(0 0 1) B20 PtAl surface (space group P213), 9.8 Å slab; DFT-PBEsol (remark: doubtful: it includes the strain energy of another functional's geometry); surface energy 1.66 J/m²
Pb3SiC2, atomically thin sheet; DFT-PBEsol; lattice constant a 3.349 Å; separation of the outermost nuclei along the surface normal 8.928 Å
monoclinic PtSiSe2TeS (space group Cm), atomically thin sheet, 2-layer; DFT-PBE (remark: doubtful); CBM depth below vacuum 5.28 eV
orthorhombic Sc5Al3N8 (space group Cmm2); DFT-PBEsol; lattice constant a 6.111 Å; b 8.732 Å; unit-cell parameter c 6.107 Å
orthorhombic yttrium monoaluminate (space group Imma); DFT-PBEsol; cell volume per atom 10.1 Å³/atom [measured: YAlO3 (P63/mmc): volume = 12.34 Å³/atom (diffraction)]
rock-salt AgCl (space group Fm-3m), (001) surface, 11.2 Å film; MACE-MPA-0+D3(BJ) (machine-learned potential); surface energy 0.36 J/m²
B2 CoFe (space group Pm-3m); DFT-PBE; total magnetic moment per atom 2.25 Bohr magnetons per atom [measured: saturation moment per atom = 2.35 μB (CuZn type, 0 K, ordered state)]
(1 1 0) cubic indium monoarsenide surface (space group F-43m), 8.8 Å slab; RPBE; CBM depth below vacuum 4.00 eV [measured: electron affinity = 4.9 eV (single crystal, (110) face, photoelectric threshold minus gap)]
NaTiWO4 (space group P3m1), sheet, 1 layer; PBE+D3(BJ); average nearest-neighbor distance 2.071 Å; separation of the outermost nuclei along the surface normal 8.081 Å; lattice constant a 2.887 Å
TiTaSi4 (space group F222); DFT-r2SCAN; N(E) within ~0.4 eV of E_F 0.265 states/eV per atom
hexagonal Ge3Si3N8 (space group P-6), Al substitutional on Ge, on 1 of 6 sublattice sites; DFT-PBE; lattice constant a 7.909 Å; unit-cell parameter c 3.011 Å; mean distance between the dopant and its 4 nearest neighbours 1.853 Å; lattice volume change on a per-atom basis 0.280 %
IrNi2Cu (space group Pmmm), (110) surface, 6.3 Å film; PW91; surface energy 2.24 J/m²